Simulation summary

r2SCAN meta-GGA run on Ag3In (No. 164) (remark: doubtful) finished: electronic density of states near the Fermi level (within about 0.2 eV) = 0.253 states/eV per atom, avg. Fermi velocity vF = 12.35 10⁵ m/s
r2SCANh run on In2Ga3NAs4 (No. 160) finished: computed band gap Eg = 0.28 eV
rSCAN run on Au3Zn3SnGe (No. 6) (remark: doubtful: it includes the strain energy of another functional's geometry) finished: ΔHf = -0.02 eV/atom
PBE+D3(BJ)-ATM run on tetragonal GeO2, +1% biaxial strain in the (001) plane finished: hole effective mass mh* harmonically averaged over directions = 1.351 m_0, energy difference ΔE with respect to the unstrained lattice = 1.941 meV per atom, average of the two in-plane principal stresses (tension taken as positive) = 3.166 GPa
DFT (PBE) run on TaNbCN (No. 174), -0.75% biaxial strain in the (11-20) plane finished: relative change in the (11-20) interplanar spacing = 0.603 %
DFT (PBE) run on GeSi7 (R3m), -2.25% biaxial strain in the (0001) plane finished: average electron effective mass = 0.28 m_0
DFT (PBEsol) run on PdRh3 (Pm-3m) finished: computed band gap Eg = 0.00 eV
DFT (PBE) run on In3GaN4 (Pm), +1% biaxial strain in the (001) plane finished: average volume per atom = 15.1 Å^3/atom
r2SCAN meta-GGA run on MoN (No. 194), +2.4% uniaxial strain along [0001] finished: cell length a = 2.834 Å, unit-cell edge length c = 11.67 Å, density = 8.995 g/cm^3, average nearest-neighbor distance ⟨dNN⟩ = 2.170 Å, minimum first-shell distance around N = 2.148 Å, maximum first-shell N–neighbour separation r_max = 2.238 Å; vs measured: unstrained MoN (phase not stated): density = 9180 kg/m³
GW (G0W0 from PBE) run on MgPb2S2Se (No. 44) finished: computed band gap Eg = 1.16 eV
DFT (PBEsol) run on B20 CoSi finished: B0 = 241 GPa; vs measured: bulk modulus = 207 GPa
DFT (PBE) run on Zn2SnGeN4 (Pc) finished: B0 = 146 GPa
r2SCAN+D3(BJ) run on Mg4Te3Se (P-43m) (remark: doubtful: it includes the strain energy of another functional's geometry) finished: ΔHf = -1.13 eV/atom
PBE+U run on SrCu3Mn4O12 (Im-3) finished: ΔHf = -1.71 eV/atom
DFT-LDA run on Pb4SSe2Te (R3m), -1% biaxial strain in the (0001) plane (remark: doubtful: the gap is so narrow that the bands may be inverted) finished: hole effective mass mh* harmonically averaged over directions = 0.112 m_0
DFT (PBEsol) run on BaSr2Nb3O9 (No. 123) finished: density = 6.191 g/cm^3, average nearest-neighbor distance ⟨dNN⟩ = 2.178 Å, cell length a = 4.030 Å, unit-cell edge length c = 12.14 Å, average of the 6 shortest interatomic distances from the Nb site = 2.018 Å
DFT (PBEsol) run on Fe2RhCo (No. 225) finished: ΔHf = 0.03 eV/atom
DFT (PBEsol) run on Y2Co2AlAs (No. 99) finished: electronic density of states near the Fermi level (within about 0.2 eV) = 0.893 states/eV per atom, spin polarization around the Fermi energy = 23.91 %, maximum site-projected spin moment = 0.273 Bohr magnetons
PET-OMat-S (machine-learned potential) run on ScMn6Sn3Si3 (P-6m2), +1.2% biaxial strain in the (0001) plane finished: average volume per atom = 15.5 Å^3/atom
DFT-LDA run on Sr2NbSnO6 (No. 123) finished: electronic density of states near the Fermi level (within about 0.2 eV) = 0.324 states/eV per atom
r2SCAN meta-GGA run on NbSiC2 (No. 156) finished: electronic density of states near the Fermi level (within about 0.4 eV) = 0.333 states/eV per atom
vdW-DF2 run on HfZrO4 (No. 115), +3% uniaxial strain along [110] finished: average electron effective mass = 0.91 m_0
r2SCAN meta-GGA run on CaCN2 (R-3m) finished: average volume per atom = 14.6 Å^3/atom; vs measured: volume = 14.54 Å³/atom (diffraction)
PET-OMat-S (machine-learned potential) run on Y2ZnP2Br2 (R3m) finished: average volume per atom = 28.1 Å^3/atom
PW91 run on Fe4SbP (No. 99) finished: electronic density of states near the Fermi level (within about 0.4 eV) = 0.948 states/eV per atom, maximum site-projected spin moment = 2.408 Bohr magnetons
DFT (PBEsol) run on Ag6Cu6Sn3Sb (Pmm2), -4.5% biaxial strain in the (001) plane, other dimensions held finished: computed band gap Eg = 0.00 eV
DFT (PBEsol) run on InBN2 (P3m1) finished: ΔHf = 0.09 eV/atom
DFT (PBEsol) run on SrInP (No. 187) finished: electronic density of states near the Fermi level (within about 0.2 eV) = 0.415 states/eV per atom, avg. Fermi velocity vF = 5.459 10⁵ m/s
DFT-LDA run on SnCuO2 (No. 99) (remark: doubtful: it includes the strain energy of another functional's geometry) finished: ΔHf = -1.08 eV/atom
HSE06@PBE run on InSe, 2D slab, -0.75% biaxial strain in its plane finished: CBM depth below vacuum = 3.92 eV
PET-OMAD-S (machine-learned potential) run on LiPd (No. 187), +3% biaxial strain in the (10-10) plane (remark: without LO-TO splitting) finished: highest-frequency Γ mode without LO–TO splitting = 350 1/cm
PBE+U run on Ba4Ni2In2O9 (No. 69) finished: average volume per atom = 17.1 Å^3/atom